Crystal & Symmetry & Case & expt. & Theory & Remark & Result \\
\hline
Al5In2Sb7 & R3m & - & - & MACE-MPA-0 (machine-learned potential) & - & elastic tensor component C44 18.73 GPa; VRH Poisson's ratio 0.300; calculated Vickers hardness (empirical relation) 3.300 GPa; polycrystalline P-wave velocity 4.089 km/s; transverse elastic wave velocity in the polycrystal 2.186 km/s; Debye temperature derived from elastic moduli 230.1 K \\
CsRbGeBr4 & I4mm & +2% biaxial strain in the (110) plane & - & HSE06 hybrid DFT & - & calculated band gap 1.7 eV \\
GaAl2As3 & C222 & - & - & TASK & - & electron effective mass 0.21 m_e \\
hexagonal SnNi3 & - & - & volume 12.89 Å³/atom (diffraction) & PET-OMat-S (machine-learned potential) & - & atomic volume 13 A^3/atom \\
AgMoZr2 & P4/mmm & - & - & r2SCAN meta-GGA & - & atomic volume 19 A^3/atom \\
Hg3ZnS2Te2 & Pmm2 & -1.2% biaxial strain in the (001) plane & - & PET-OMat-S+D3(BJ) (machine-learned potential) & - & atomic volume 28 A^3/atom \\
Sc3C & R-3c & - & - & GGA-PBEsol & - & formation energy from the elements -0.3 eV/atom \\
PbSrN2 & I-42d & - & - & HSE06 hybrid DFT & - & atomic volume 18 A^3/atom \\
ZrSHCl & R3m & - & - & rVV10 & - & formation energy from the elements -1.5 eV/atom \\
15R-silicon carbide & - & +1.6% uniaxial strain along [11-20], other dimensions held & unstrained SiC (15R, R3m): highest zone-centre phonon 965 cm⁻¹ (Raman) & HSE06 hybrid DFT & without LO-TO splitting & highest phonon wavenumber at q = 0 (without LO–TO splitting) 949 1/cm \\
InCaGeH & P3m1 & - & - & SevenNet-0 (machine-learned potential) & - & arithmetic mean of the Voigt and Reuss shear moduli 11.47 GPa; E_Hill 31.31 GPa; elastic tensor component C11 61.24 GPa; elastic tensor component C12 32.65 GPa; elastic tensor component C13 31.28 GPa; elastic tensor component C33 41.53 GPa \\
MgLu2SnO6 & R-3 & on the lattice of MgLa2SnO6 & - & r2SCAN meta-GGA & - & avg. NN distance r_NN 2.111 Å; Lu-site bond length averaged over the 3 nearest neighbours 2.201 Å \\
Zr3MgN & Pmmm & -2.4% uniaxial strain along [100] & - & r2SCAN meta-GGA & - & lowest optical phonon frequency at Γ (imaginary shown as negative) 126.0 1/cm \\
Zn6In3MgCa2 & I4mm & - & - & GGA-PBEsol & - & average DOS within approximately ±0.4 eV of the Fermi level 0.368 states/eV per atom; highest phonon frequency at q = 0 for the cell used in the calculation 219.1 1/cm \\
indium monotelluride-II & - & - & a = 6.177 Å (298 K); InTe (I4/mcm): density 6.29 g/cm³ (298 K) & r2SCAN meta-GGA & - & lattice parameter a 6.229 Å; D_calc 6.662 g/cm³; avg. NN distance r_NN 3.114 Å; smallest first-neighbour distance of indium 3.114 Å; d_max from In to its first coordination shell 3.114 Å \\
ordered Ga0.5Al0.5N & R3m & - & - & SCAN+rVV10 & - & atomic volume 11 A^3/atom \\
ZnPtBa & P6_3/mmc & +2% uniaxial strain along [11-20] & - & OFR2 & - & calculated band gap 0.0 eV \\
Al9Nb2Ti & P-3m1 & - & - & DFT-LDA & - & average DOS within approximately ±0.4 eV of the Fermi level 0.545 states/eV per atom; energy of mixing ΔE_mix (reference states: TiAl3 and NbAl3, both in space group Pm-3m) -1.851 meV atom⁻¹ \\
V2GeC & P63/mmc & - & - & GGA-PBEsol & without LO-TO splitting & highest phonon wavenumber at q = 0 (without LO–TO splitting) 701 1/cm \\
GaZn2Sr & R-3m & - & - & HISS & without LO-TO splitting & highest phonon wavenumber at q = 0 (without LO–TO splitting) 200 1/cm \\
B1 tantalum carbide & - & -1.5% biaxial strain in the (110) plane, other dimensions held & - & GGA-PBEsol & - & lowest optical phonon frequency at Γ (imaginary shown as negative) 584.8 1/cm \\
In4SnS7 & P-3m1 & - & - & r2SCAN meta-GGA & - & calculated band gap 0.2 eV \\
potassium sulfide (K2S) & P4_2/mnm & - & - & DFT-LDA & - & calculated band gap 1.4 eV \\
CdLi2GeSe2Te2 & Fmm2 & +2% biaxial strain in the (010) plane & - & PET-OMat-S+D3(BJ) (machine-learned potential) & without LO-TO splitting & highest phonon wavenumber at q = 0 (without LO–TO splitting) 387 1/cm \\
gallium nitride (GaN) & P4_2/mnm & at 4 GPa & GaN (hexagonal, P63mc) at ambient pressure: band gap 3.5 eV (0 K) & r2SCAN meta-GGA & - & calculated direct band gap 2.437 eV \\
K2VMnF6 & Fm-3m & - & - & GGA-PBEsol & - & net magnetization 0.2 μ_B/atom \\
anatase titanium dioxide & I4_1/amd & -1.6% biaxial strain in the (001) plane & TiO2 (I41/amd): thermal conductivity 13.9 W/(m K) (film, 345 nm, in the basal plane, 295 K, beam-offset time-domain thermoreflectance), thermal conductivity 4.3 W/(m K) (film, 345 nm, along c, 295 K, time-domain thermoreflectance); TiO2 (anatase, I41/amd): thermal conductivity 5.7 W/(m K) (300 nm polycrystalline sputtered film, through-thickness, electrical conductivity below 3 S/m, pulsed light heating thermoreflectance) & PET-OMat-S (machine-learned potential) & - & orientation-averaged phonon thermal conductivity at 300 K 7.810 W/mK; lattice thermal conductivity perpendicular to the c axis at 300 K 9.487 W/mK; phonon thermal conductivity along the c-axis at 300 K 4.456 W/mK; average κ_L at 300 K (isotopically pure) 7.829 W/mK \\
ordered Sr0.2Ca0.8O & C2/m & - & - & GGA-PBEsol & doubtful & electron effective mass 0.54 m_e \\
IrCo4 & I4/m & - & - & GGA-PBEsol & - & B_0 210 GPa \\
ZnHg2SeTe2 & Imm2 & -3.6% uniaxial strain along [100] & - & r2SCAN meta-GGA & - & strain-induced change in total energy 6.240 meV atom⁻¹; uniaxial stress σ (positive in tension) -1.808 GPa \\
AuCaAs & P6_3mc & - & - & GGA-PBEsol & - & arithmetic mean of the Voigt and Reuss shear moduli 33.24 GPa; E_Hill 85.08 GPa; elastic tensor component C11 161.1 GPa; elastic tensor component C12 87.95 GPa; elastic tensor component C13 28.41 GPa; elastic tensor component C33 63.13 GPa \\
Mn2PdNiLa2Ge4 & C222 & - & - & HISS & doubtful & energy of mixing ΔE_mix (reference states: LaPdMnGe2 and LaNiMnGe2, both in space group I-4m2) -1.856 meV atom⁻¹ \\